r²SCAN predicts that HfCrRuAl (space group F-43m) (+0.8% biaxial strain in the (111) plane) has a volume of 15.7 Å³ per atom.

GGA-PBEsol predicts that Nd2Co2Al (space group Immm) (at 5 GPa) has a volume of 17.0 Å³ per atom.

PET-OMAD-S (machine-learned potential) predicts that Li2V2Se3S (space group P3m1) (on the lattice of Li2Nb2Se3S) has a bulk modulus B of 51 GPa.

In the lab, unstrained Ti (P63/mmc) shows a volume of 17.66 Å³/atom (diffraction). r2SCAN-L predicts that alpha-Ti (space group P6_3/mmc) (+1% biaxial strain in the (11-20) plane) has a volume of 17.5 Å³ per atom.